When monoclinic In4La3Ge2 (space group C2/m) is calculated with r²SCAN+SOC, the D(E) averaged from about 0.2 eV below to about 0.2 eV above E_F is 0.357 states/eV per atom.
When magnesium metasilicate post-perovskite (at p = 1.5 GPa) is calculated with TASK, the optical transition energy (median) is 16.55 eV.
When monoclinic Bi2Na2O2SSe (space group Cm) is calculated with SCAN+rVV10 (remark: doubtful: it includes the strain energy of another functional's geometry), the configurational energy (P4mm ordering taken as zero) is 1.978 meV per atom.
We ran r2SCAN meta-GGA on tetragonal NbNiGe2 (space group P4/nmm) ((110)-layered antiferromagnetic order) (remark: doubtful: it includes the strain energy of another functional's geometry) and found that its total energy minus that of the run with ferromagnetic starting moments is 32.88 meV per Ni atom.
When trigonal SnHfTe4 (space group P-3m1) is calculated with HSE06+D3(BJ), the calculated band gap is 0.0 eV.
We ran DFT (PBEsol) on tetragonal Ga2InY2Sb5 (space group I4mm) (remark: doubtful) and found that its D(E) averaged from about 0.2 eV below to about 0.2 eV above E_F is 0.496 states/eV per atom.
We ran r2SCAN meta-GGA on monoclinic Mn2Zr7 (space group C2/m) and found that its volume is 20 Å^3/atom.
We ran r2SCAN meta-GGA on orthorhombic Ti2N2S (space group Cmc2_1) (-2% uniaxial deformation along [001]) (remark: without LO-TO splitting) and found that its highest optical phonon frequency at Γ is 788 1/cm.
We ran HSE06 hybrid DFT on rock-salt tantalum(III) nitride (at p = 2.5 GPa) and found that its volume is 10 Å^3/atom. In the lab, TaN (P6/mmm) at ambient pressure shows a volume of 11.31 Å³/atom (diffraction).
When tetragonal LiSc2Mg2 (space group I4/mmm) is calculated with r2SCAN meta-GGA, the volume is 22 Å^3/atom.
When tetragonal Ga3PBi2 (space group P4/mmm) is calculated with HSE06 hybrid DFT, the D(E) averaged from about 0.2 eV below to about 0.2 eV above E_F is 0.382 states/eV per atom.
We ran PET-OMat-S (machine-learned potential) on tetragonal Mg4La3Sr (space group P4/mmm) and found that its formation energy per atom is -0.1 eV/atom.